Computed values

1. Ba2N2Zr (No. 164): r2SCAN+rVV10 magnetization M 0.00 Bohr magnetons per atom
2. AlCr8O48Te8Y7 (No. 2): r2SCAN+U largest atomic magnetic moment 2.42 μ_B, J_s 0.00 T, ferromagnetic stabilization energy relative to the lowest competing magnetic order -5 meV per magnetic atom
3. AgInTe4Zn2 (No. 82): an optimally tuned hybrid (PBE-based) tuned fraction of short-range exact exchange 32.0 %, spread of the Wannier function used for tuning 3.37 Å²
4. BGa7Gd24O48 (No. 8), (021) face: DFT-r2SCAN surface energy σ 1.06 J/m²
5. AlCdSbTe (No. 31): G0W0 from r2SCAN (with r2SCAN's spin-orbit coupling added) theoretical direct QP gap (G₀W₀+SOC) 1.83 eV, theoretical difference between the direct and fundamental band gaps (G0W0+SOC) 0.00 eV
6. Cu2MgSnTe4 (No. 82): DFT-HSE06 theoretical direct band gap 0.78 eV, theoretical band gap in the presence of spin-orbit coupling 0.50 eV
7. As4Be8CP12Si7 (No. 1): DFT-HSE06 formation energy -0.32 eV atom⁻¹
8. BeCd3Se4 (No. 215): DFT-r2SCAN high-frequency dielectric constant ε_∞ (r2SCAN) 6.31
9. N2OZr6 (No. 136): DFT-r2SCAN formation energy -1.57 eV atom⁻¹
10. Pt3Ge2 (Cmcm), (110) surface: the study of adsorption in HSE06 (starting from r2SCAN's structures) H adsorption energy (HSE06) -0.33 eV, E_ads of CO (HSE06) -0.92 eV, HSE06-calculated ΔE_H* − ΔE_CO* 0.59 eV
11. BaIn2Pt (No. 63), (112) face: DFT-r2SCAN workfunction 3.24 eV
12. As4GeSe7 (No. 164), Fe replacing As: the study of a defect (r2SCAN+rVV10, against HSE06's band edges) defect formation energy at mid-gap under the most favorable growth conditions 0.03 eV
13. beta-AsCrO4: r2SCAN+rVV10 largest atomic magnetic moment 2.37 μ_B, J_s 0.00 T, ferromagnetic stabilization energy relative to the lowest competing magnetic order -1 meV per magnetic atom
14. Ge3N4 (No. 159), Sc replacing Ge: r2SCAN, against HSE06's band edges acceptor level position above E_v 0.73 eV, ionisation energy of the defect's deepest level with respect to the closer band edge 0.73 eV, defect PL peak position 2.36 eV, classical barrier for nonradiative carrier capture 1.98 eV
15. Sr7Cu8VO16 (Imm2): r2SCAN+U modulus of elasticity in shear 52 GPa, Young modulus 136 GPa
16. petedunnite (CaO6Si2Zn), gap: G0W0: the Bethe-Salpeter equation (on r2SCAN's bands) BSE binding energy of the lowest singlet exciton 0.680 eV, energy of the first bright exciton relative to the lowest singlet exciton 294 meV, offset above S_1 of the lowest singlet exciton that is not optically dark 294 meV, total oscillator strength of the lowest bright exciton 0.73 per nm³, f_osc (first bright exciton, optimal polarization) 2.2 per nm³
17. BO2SeY (No. 36): DFT-HSE06 theoretical E_g 3.33 eV; vs measured: band gap = 3.45 eV (optical)
18. rock-salt YSb (Fm-3m): DFT-PBEsol magnetization M 0.00 Bohr magnetons per atom
19. Bi2Se2Te (No. 160): optB86b-vdW magnetization M 0.00 Bohr magnetons per atom
20. Al2SiTe (I-42d), start: r²SCAN: GW (G0W0 from r2SCAN) theoretical E_g 1.84 eV
21. Au5Ca (No. 216), (100) face: DFT-r2SCAN surface energy σ 0.86 J/m²
22. Co2GaGe2 (No. 164): DFT-r2SCAN crystal density 8.23 g cm⁻³, energy above the lowest-energy combination of other phases 50 meV atom⁻¹, cohesion energy 4.08 eV atom⁻¹, density of states at the Fermi level 0.30 per eV per atom
23. Hf7NiO16Sr (No. 1): DFT-r2SCAN volume per atom 12.4 Å³/atom
24. Pt6SnZr (No. 123): r2SCAN+rVV10 crystal density 17.77 g cm⁻³, energy above the lowest-energy combination of other phases -3 meV atom⁻¹, cohesion energy 6.54 eV atom⁻¹, density of states at the Fermi level 0.23 per eV per atom